Computed values

- Ge₂CO₂ in I-4m2, two-dimensional (2D) nanosheet, 1-layer slab: LAK electron affinity χ 5.63 eV
- Fe in Im-3m, (001) surface, 13.8 Å film: DFT (PBEsol) magnetic moment per atom 2.24 μB/atom
- InGa₂Sb₃ in I-4m2: PET-MAD-S 1.6 (machine-learned potential) Hill-averaged shear modulus GH 25.45 GPa, polycrystalline Young's modulus (Hill) 64.33 GPa, C11 83.72 GPa, C12 17.67 GPa, C13 34.35 GPa, C33 68.37 GPa
- cubic BAs in F-43m, (110) surface, 20.4 Å film: HSE06@PBE electron affinity χ 4.34 eV
- γ-TeO₂(010), 10.2 Å thick layer: DFT (PBE) calculated smallest direct gap 2.935 eV [lab value: bulk TeO2 (alpha-TeO2 (paratellurite), P41212): smallest direct gap = 3.79 eV (powder, diffuse reflectance spectroscopy)]
- YHfNi₄ in F-43m: r2SCAN meta-GGA enthalpy of formation -0.37 eV atom⁻¹
- CaLaAlO4 in I4mm, (100) surface, 7.4 Å film: r2SCAN meta-GGA ⟨dNN⟩ 2.012 Å, vertical distance between the film's topmost and bottommost nuclei 6.015 Å, shortest nearest-neighbor distance 1.780 Å
- Pd₅CdAs in P4/mmm: r2SCAN meta-GGA density of states within about 0.4 eV of the Fermi energy 0.351 states/eV per atom
- PbCl2-type BaCl₂(010), 7.0 Å thick layer: PBE0@PBE calculated smallest direct gap 7.288 eV
- TiN(10-10) in P6₃/mmc, 10.1 Å thick layer: DFT (PBEsol) ⟨dNN⟩ 2.059 Å, vertical distance between the film's topmost and bottommost nuclei 8.735 Å, shortest nearest-neighbor distance 2.012 Å
- ordered Ta₀.₈Nb₀.₂C in R-3m: PET-OMAD-S (machine-learned potential) C44 201.7 GPa, Poisson's ratio from the Hill-averaged bulk and shear moduli 0.283
- YInSSe₂ in R3m: HSE06@PBE calculated smallest direct gap 2.505 eV
- baddeleyite-type NbNO(010) in P2₁/c, 7.5 Å thick layer: HSE06@PBE calculated smallest direct gap 1.936 eV [lab value: NbNO (P21/c): band gap = 2.1 eV (film)]
- CdZn2S3 in I-4m2, As substituting for S (next to 2 Cd and 2 Zn), 1 in 15: DFT (PBEsol) substitution energy E_sub 2.45 eV
- ordered Cd₀.₅Zn₀.₅S₀.₅Se₀.₅ in Pmm2, neutral sulfur vacancy defect, +0.75% biaxial strain in the (100) plane ({100} in the parent tetragonal cell), 32-atom supercell: DFT (PBEsol) average outward breathing displacement of the defect's nearest neighbours -0.099 Å, maximum atomic displacement in the host lattice 0.682 Å
- MoSTe, two-dimensional (2D) nanosheet: r2SCAN+rVV10 mean 2D Young's modulus 108.5 N/m
- Sc₂O₃(100) in C2/m, 5.6 Å thick layer: PW91 (remark: doubtful: it includes the strain energy of another functional's geometry) surface energy σ 0.86 J/m²
- ordered In₀.₅Ga₀.₅AlO₃ in Cm: MACE-MPA-0 (machine-learned potential) incompressibility 152 GPa
- ordered GeS₀.₅Se₀.₅ in Pmc2₁, two-dimensional (2D) nanosheet, 1-layer slab: rev-vdW-DF2 electron affinity χ 3.50 eV
- YScInN₃ in Imm2: DFT-LDA calculated band gap 1.05 eV
- ordered CdSi₀.₅Ge₀.₅As₂ in I-4: SevenNet-0 (machine-learned potential) incompressibility 53 GPa
- D022 NbPd3 in I4/mmm: DFT (PBEsol) density of states within about 0.2 eV of the Fermi energy 0.464 states/eV per atom, average vF 4.589 10⁵ m/s
- B1 AgCl: DFT (PBEsol) D_calc 5.900 g/cc, ⟨dNN⟩ 2.722 Å, mean nearest-neighbour (NN) distance of chlorine for a coordination number of 6 2.722 Å [lab value: density = 5.56 g/cm³ (cerargyrite, given as specific gravity)]
- GeSiO4 in I41md: MACE-MPA-0 (machine-learned potential) volume 8.9 A^3/atom